Simulation summary

Compound; Space group; System; Functional; Remark; Maximum zone-center phonon frequency (no LO-TO splitting) [cm-1]; experiment
InB2AlN4; I-4, no. 82; -; GGA-PBEsol; without LO-TO splitting; 849; -
MgIr2Sn2; P-3m1, no. 164; -0.75% biaxial strain in the (11-20) plane; PET-OMat-S (machine-learned potential); without LO-TO splitting; 293; -
LaLuY2O6; Pm; -; GGA-PBEsol; without LO-TO splitting; 576; -
Au4Al2Sn3BiSb2; I-42m, no. 121; -; MACE-MPA-0 (machine-learned potential); without LO-TO splitting; 186; -
hexagonal CaH2; -; started as P63/mmc; GGA-PBEsol; without LO-TO splitting; 1152; -
CsKOsO4; I-4, no. 82; on the lattice of CsRbOsO4; r²SCAN; without LO-TO splitting; 891; -
CoPd3; P4/mmm, no. 123; -; MEAM (force field); without LO-TO splitting; 295; -
Mg2Zn3S4Te; R3m, no. 160; +0.75% biaxial strain in the (0001) plane; HSE; without LO-TO splitting; 397; -
Ta3TiRh4; I4/mmm, no. 139; -; HSE; without LO-TO splitting; 256; -
Co4Rh; I4/m, no. 87; -1% biaxial strain in the (001) plane; r²SCAN; without LO-TO splitting; 253; -
Ag4Mg2InGa; P4/mmm; -; GGA-PBEsol; without LO-TO splitting; 244; -
MgZnSi2Sb3P; P1, no. 1; +1.6% uniaxial strain along [001], other dimensions held; PET-MAD-S 1.6+D3(BJ) (machine-learned potential); without LO-TO splitting; 420; -
Cd4HgSeTe4; I-4; -2.4% uniaxial strain along [110]; GGA-PBEsol; without LO-TO splitting; 177; -
alpha-Si3N4; P31c; +1.5% biaxial strain in the (11-20) plane; GGA-PBEsol; without LO-TO splitting; 993; unstrained Si3N4 (P31c): highest zone-centre phonon 1034 cm⁻¹ (powder, Raman spectroscopy at room temperature)
zinc-blende CdTe; -; -; LDA; without LO-TO splitting; 150; highest zone-centre phonon 141 cm⁻¹ (Raman scattering)
CaLaIr; P3m1, no. 156; -; PET-MAD-S 1.6 (machine-learned potential); without LO-TO splitting; 182; -
MgMoSe4; C2/c, no. 15; -1.5% biaxial strain in the (010) plane; r2SCAN+rVV10; without LO-TO splitting; 330; -
Sr2NbO4; I4/mmm, no. 139; at 20 GPa; HSE; without LO-TO splitting; 775; -
CuHg2AlS4; I-4, no. 82; -; PET-OMAD-S (machine-learned potential); without LO-TO splitting; 423; -
Sn5S4Se; R-3m; -; r²SCAN; without LO-TO splitting; 224; -
Zr2TaN3; Immm, no. 71; -; GGA-PBEsol; without LO-TO splitting; 548; -
Na2In2TeSe3; C2; -; HSE; without LO-TO splitting; 210; -
IrPdSi2; Pmc21; -; GGA-PBEsol; without LO-TO splitting; 423; -
Sc2AlN3; I4/mmm, no. 139; -; r²SCAN; without LO-TO splitting; 740; -